Calculated properties

compound & symmetry & case & theory & remark & result & experimental value \\
\hline
indium gallium sulfide InGaS₂ & R3m & keeping the InGaSe₂ lattice & r2SCAN+rVV10 & - & lowest optical phonon at the zone centre (negative if imaginary) 52.20 cm⁻¹ & - \\
HfS₃SeZr & P3m1 & - & r2SCAN+rVV10 & - & formation energy -1.80 eV/atom & - \\
Cd₅S₄Se & Imm2 & -2.4% [001] uniaxial strain & Stillinger-Weber (force field) & - & volume 25.1 Å³/atom & - \\
ISbSn₂ & P6̄m2 & - & DFT-LDA & - & density of states within about 0.2 eV of the Fermi level 0.171 states/eV per atom; mean Fermi velocity 6.333 10⁵ m/s; Poisson's ratio (Hill average) 0.302; longitudinal speed of sound in a polycrystal 3.170 km/s; transverse speed of sound in a polycrystal 1.687 km/s; elastic Debye temperature 176.2 K & - \\
LiPrTl2 & R-3m & - & DFT (PBE) & - & magnetic moment 0.00 μB/atom & - \\
ZrTi2N3 & C2/m & - & CHGNet 0.3.0 (machine-learned potential) & - & volume 10.5 Å³/atom & - \\
silicon(IV) selenide & P3̄m1 & - & r2SCAN+D3(BJ) & - & volume 21.5 Å³/atom & SiSe2 (Ibam): volume = 28.25 Å³/atom (diffraction) \\
scandium indium gallium nitride Sc₂In₂GaN₅ & R3m & - & PET-OMat-S+D3(BJ) (machine-learned potential) & - & shear modulus (Hill average) 98.13 GPa; Young's modulus (Hill average) 250.8 GPa; elastic constant C11 348.9 GPa; elastic constant C12 132.6 GPa; elastic constant C13 96.91 GPa; elastic constant C33 344.4 GPa & - \\
AuB₃O₆ & C2 & keeping the LaB₃O₆ lattice & MACE-MPA-0 (machine-learned potential) & without LO-TO splitting & highest zone-center phonon 1293 cm-1 & - \\
silver niobium oxide & Cmcm & - & HSE06@PBE & - & calculated smallest direct gap 2.881 eV & AgNbO3 (Pbcm): optical gap = 2.8 eV (roughly, at an unstated temperature, by optical absorption, on a polycrystal) \\
lanthanum lutetium indium oxide LaLuIn₂O₆ & R32 & - & DFT (PBEsol) & - & volume 13.4 Å³/atom & - \\
GeSi9C2 & Pm & - & PET-OMAD-S (machine-learned potential) & - & shear modulus (Hill average) 66.84 GPa; Young's modulus (Hill average) 166.2 GPa & - \\
zirconium titanium nitride Zr₃TiN₂ & Amm2 & - & PET-MAD-S 1.6 (machine-learned potential) & - & volume 15.2 Å³/atom & - \\
lanthanum orthotantalate & P2/c & - & r2SCAN meta-GGA & - & mean distance from the La site to its 8 nearest neighbours 2.513 Å & - \\
AlO₇Si₂Y & C2 & - & SevenNet-l3i5 (machine-learned potential) & - & formation energy -3.01 eV/atom & - \\
lanthanum manganese phosphide LaMn₉P₄ & I4/mcm & - & DFT (PBE) & - & formation energy -0.46 eV/atom & - \\
calcium magnesium titanium phosphide CaMgTi₂P₄ & P4/mmm & - & r2SCAN meta-GGA & - & bulk modulus 95 GPa & - \\
Al₃As₂Sb & Imm2 & +1% [010] uniaxial strain & MACE-MPA-0 (machine-learned potential) & - & volume 25.3 Å³/atom & - \\
Pb2Zn2S3Se & P3m1 & - & PET-OMat-S (machine-learned potential) & - & volume 27.9 Å³/atom & - \\
F₅O₂Pb₂V & P1̄ & - & PBE+U & - & largest spin moment on one atom 0.000 μB & - \\
bromide of Millon's base & R3m & under an applied pressure of 2 GPa & PBE+D3(BJ) & - & change in volume -4.275 % & - \\
C₅Si₄Sn & R3m & (0001) in-plane biaxial strain of +3% & GFN1-xTB (tight binding) & - & electron effective mass 0.66 m_e & - \\
hafnium molybdenum nitride HfMoN₂ & P3̄m1 & - & MACE-MPA-0 (machine-learned potential) & - & volume 11.3 Å³/atom & - \\
B₃N₂Sb & P6₃/mmc & - & r2SCAN meta-GGA & doubtful: it includes the strain energy of another functional's geometry & formation energy 1.48 eV/atom & - \\
Sc2AlGaN4 & P3m1 & - & DFT (PBEsol) & - & formation energy -1.34 eV/atom & - \\
hcp Hf & P63/mmc & -1% uniaxial strain along [11-20] & DFT-LDA & - & calculated band gap 0.00 eV & unstrained Hf (P63/mmc): band gap = 0 eV (a metal, no gap) \\
Ga₃InSSe₃ & P3m1 & (0001) in-plane biaxial strain of -1% & HSE06@PBE & - & calculated band gap 1.64 eV & - \\
Co₂FeAl intermetallic & P4/mmm & - & DFT (PBEsol) & - & formation energy -0.31 eV/atom & Co2FeAl (alloy, Pm-3m): formation enthalpy = -90 kJ/mol (298 K, high-temperature direct synthesis calorimetry) \\
C₃Si & P3m1 & - & WC & - & calculated band gap 1.09 eV & - \\
Au₂PPbSb & Amm2 & - & DFT (PBEsol) & - & calculated band gap 0.00 eV & - \\
CaMgCo₂Al₈ intermetallic & Cmmm & (001) in-plane biaxial strain of +2% & DFT (PBEsol) & - & density of states within about 0.4 eV of the Fermi level 0.295 states/eV per atom & - \\
sodium zinc orthosilicate & C222₁ & - & PBE+D3 & doubtful & hole mass (harmonic mean over directions) 3.550 m_e & - \\